First-principles data

formula	space group	system	experiment	functional	computed Eg [eV]
monoclinic As1 In3 S3	Cm	-	-	TASK	1.44
cubic Ca1 Ga2 O4	Fd-3m	-	-	PBE0	5.20
orthorhombic Al1 As1 O1 Zn1	Pca21	-	-	DD-r2SCANH	1.81
MgCdO2	R3m	at 8 GPa	-	evGW@r2SCAN	2.86
cubic Ag1 Pt4 Sr1	F-43m	in the unit cell of CaPt4Ag	-	SCAN	0.00
trigonal ordered Mg0.25Cd0.75Te	P3m1	-	-	WC	1.04
tetragonal As2 Hf1 Ir2 Zr1	P-4m2	-	-	PBEsol	0.00
half-Heusler TaPtGa	-	-	-	HSE06	1.64
Rb2SnCl6	P-3m1	-	Rb2SnCl6 (Fm-3m): optical gap = 4.42 eV (powder, diffuse reflectance)	evGW0@r2SCAN	5.74
monoclinic As8 Ge1 Se8 Sn7	P2	at p = 4 GPa	-	DD-r2SCANH	1.47
Sr2CaPbTe4	P2/m	+0.5% uniaxial strain along [001]	-	RS-DDH	2.90
monoclinic Ba2 I2 S1 Se1	C2	-	-	evGW@r2SCAN	3.38
YZnP	P-6m2	-	-	PBEsol	0.00
tetragonal Al4 As1 N2 P1	I-4	-	-	r2SCAN+SOC	1.59
rhombohedral Al1 Cd1 Sb1 Se1	R3m	-3% (0001) biaxial strain	-	GW (G0W0@HSE06)	1.48
TiTa2AlC2	P63/mmc	-	-	HISS	0.00